Crystal  Space group  System  Theory  Total magnetic moment per atom [μB per atom]  expt.
La₂FeAlO₆  C2/m  -  DFT-PBEsol  0.5  -
Mo3VS4Se4  P3m1  +1% biaxial strain in the (0001) plane  DFT (LDA)  0.0  -
Sr2RuNbO6  I4/m  -1.5% biaxial strain in the (001) plane  DFT-PBEsol  0.1  -
FePtNi₂  Cmmm  -  revPBE  1.1  -
MnZn3  P4/mmm  +0.8% biaxial strain in the (001) plane  DFT-PBE  0.0  -
NiAs-type CrSb  -  +3.6% equibiaxial strain in (101̄0), other strain components zero  SCAN  1.5  -
Fe₃Co₂Ni  Cmmm  in the unit cell of Fe₃Co₂Pd  DFT-PBE  2.1  -
Li₂CoCl₄  Cmmm  +1.5% strain along [010], no Poisson relaxation  LDA (VWN)+U  0.4  unstrained Li2CoCl4 (Cmmm): saturation moment per atom = 0.34 μB (powder, in a saturating field, 2.5 K, SQUID magnetisation at 70 kOe)
CuCo₇V₄O₁₆  Pmm2  -  DFT (r2SCAN)  0.1  -
MgMn₆Sn₆  P6/mmm  -  DFT (r2SCAN)  1.4  -
Zr₂WVO₈  Cmmm  biaxially strained by -1.5% in the (001) plane  hybrid DFT (HSE06)  0.2  -
TiVB  Pnma  -  DFT-PBE  0.0  -
TiWCo2  P4/mmm  on the lattice of TiWRu2  DFT-PBE  0.3  -
CsCrP₂Se₇  C2  P = 1 GPa  HSEsol  0.3  -
Hg₂Mn₃VO₈  P1̄  -  PBE+U  1.0  -
V2S3Se  -  sheet  HSEsol  0.3  -
KRbMn₂F₆  Fm3̄m  -  DFT-PBE  0.0  -
Ba2RuNbO6  Pmmm  -  DFT (r2SCAN)  0.1  -
MnFeCo₆  Fm3̄m  -  DFT (r2SCAN)  2.1  -
Hg₅MnSe₂Te₄  Cm  -  DFT (LDA)  0.4  -
HfZr₂VN₄  Pmm2  -  DFT (r2SCAN)  0.3  -
Co₂RuSi  Fm3̄m  -  DFT (LDA)  0.8  -
MnSbSe₂I  C2/m  ferromagnetic  hybrid DFT (HSE06)  1.0  -
IrAu  Pm3̄m  -  rSCAN  0.5  -
RhCo  P6̄m2  biaxially strained by +3% in the (0001) plane  DFT-PBEsol  1.2  -
Ni  Fm3̄m  -  DFT (r2SCAN)  0.7  saturation moment per atom = 0.6 μB (fcc)
MnFe₂Ga  I4/mmm  biaxially strained by +1.5% in the (001) plane  WC  0.0  -
TiTa₂Co₃  P3̄  -  DFT-PBE  0.0  -
SbFeO₂F₂  C2/c  P = 6 GPa  DFT (r2SCAN)  0.0  -
LaSnRuTiO₆  F4̄3m  -  DFT-PBE  0.1  -
CaCu5-type YNi₅  -  -  rev-vdW-DF2  0.2  -
CdVN₂  R3̄m  -  DFT (r2SCAN)  0.2  -